## Rb2LiRhBr6 (space group P-3m1)
PET-MAD-S 1.6 (machine-learned potential) results
minimum optical phonon frequency ω_min at the Γ point (imaginary modes negative): 23.67 1/cm

## Al3V3N8 (space group No. 174)
MACE-MPA-0 (machine-learned potential) results
minimum optical phonon frequency ω_min at the Γ point (imaginary modes negative): 89.71 1/cm

## CaPdCl6 (space group No. 148)
DFT-PBE results
minimum optical phonon frequency ω_min at the Γ point (imaginary modes negative): 84.76 1/cm

## TaNbC (space group No. 164), (11-20) plane strained biaxially by +1.5%, remaining dimensions unchanged
DFT-PBE results
minimum optical phonon frequency ω_min at the Γ point (imaginary modes negative): 69.38 1/cm

## hcp Cd (space group No. 194), uniaxially strained by +2.25% along [11-20], zero transverse strain
DFT-PBEsol results
minimum optical phonon frequency ω_min at the Γ point (imaginary modes negative): 37.75 1/cm

## Al2CoCu (space group No. 123), uniaxial [110] strain of +1.6%
DFT-PBEsol results
minimum optical phonon frequency ω_min at the Γ point (imaginary modes negative): 153.4 1/cm

## ReO3 (space group P6322), -1.5% biaxial strain in the (0001) plane
MACE-MPA-0 (machine-learned potential) results
minimum optical phonon frequency ω_min at the Γ point (imaginary modes negative): 185.3 1/cm

## WSeTe, two-dimensional (2D) nanosheet, biaxial strain ε∥ = -2%
r2SCAN+D3(BJ) results
minimum optical phonon frequency ω_min at the Γ point (imaginary modes negative): 142.3 1/cm

## α-SrSi2
DFT-r2SCAN results
minimum optical phonon frequency ω_min at the Γ point (imaginary modes negative): 66.49 1/cm

## GeSi3 (space group P3m1), -0.8% uniaxial strain along [0001]
DFT-PBE results
minimum optical phonon frequency ω_min at the Γ point (imaginary modes negative): 83.84 1/cm

## 4H-SiC, P63mc configuration 1 prior to optimization
DFT-r2SCAN results
minimum optical phonon frequency ω_min at the Γ point (imaginary modes negative): 200.1 1/cm
average electronic part of the relative permittivity: 6.620
lab value: electronic permittivity = 6.78 (4-layer polytype, along c, fit to measured refractive indices)

## Zn4GeSiO8 (space group I-4)
DFT-r2SCAN results
minimum optical phonon frequency ω_min at the Γ point (imaginary modes negative): 95.50 1/cm

## wurtzite CdSe, uniaxial [11-20] strain of +3%
Stillinger-Weber (force field) results
minimum optical phonon frequency ω_min at the Γ point (imaginary modes negative): 72.81 1/cm

## Li2GeWO6 (space group No. 83)
DFT-PBEsol results
minimum optical phonon frequency ω_min at the Γ point (imaginary modes negative): -196.2 1/cm

## GaTaCGe (space group R3m)
PET-OMAD-S (machine-learned potential) results
minimum optical phonon frequency ω_min at the Γ point (imaginary modes negative): 38.40 1/cm

## HgS (space group No. 186), under biaxial strain of +2.25% in the (0001) plane
DFT-PBEsol results
minimum optical phonon frequency ω_min at the Γ point (imaginary modes negative): 21.47 1/cm

## HfSiSe (space group No. 129)
PET-OMat-S (machine-learned potential) results
minimum optical phonon frequency ω_min at the Γ point (imaginary modes negative): 88.33 1/cm

## In2Sb2SeTe5 (space group No. 8)
PET-OMAD-S (machine-learned potential) results
minimum optical phonon frequency ω_min at the Γ point (imaginary modes negative): 37.22 1/cm

## Co3Cu3Al2 (space group No. 166)
PET-OMat-S (machine-learned potential) results
minimum optical phonon frequency ω_min at the Γ point (imaginary modes negative): 113.5 1/cm

## Al2AsSb (space group No. 156)
PET-MAD-S 1.6 (machine-learned potential) results
minimum optical phonon frequency ω_min at the Γ point (imaginary modes negative): 63.15 1/cm

## Pb3HfTi2O9 (space group No. 99)
SevenNet-l3i5 (machine-learned potential) results
minimum optical phonon frequency ω_min at the Γ point (imaginary modes negative): 20.50 1/cm

## cubic LaAlO3 (space group No. 221)
DFT-PBE results
minimum optical phonon frequency ω_min at the Γ point (imaginary modes negative): 134.7 1/cm
average electronic part of the relative permittivity: 4.812
mean long-wavelength refractive index: 2.193
optical anisotropy Δn (ne − no): 0.000
lab value: LaAlO3 (R-3c): refractive index = 2 (single crystal, at 611 nm); LaAlO3 (phase not stated): electronic permittivity = 4

## LaYS3 (space group P3m1)
PET-OMAD-S (machine-learned potential) results
minimum optical phonon frequency ω_min at the Γ point (imaginary modes negative): 80.29 1/cm

## GaAlAsSb (space group No. 25)
DFT-PBEsol results
minimum optical phonon frequency ω_min at the Γ point (imaginary modes negative): 62.62 1/cm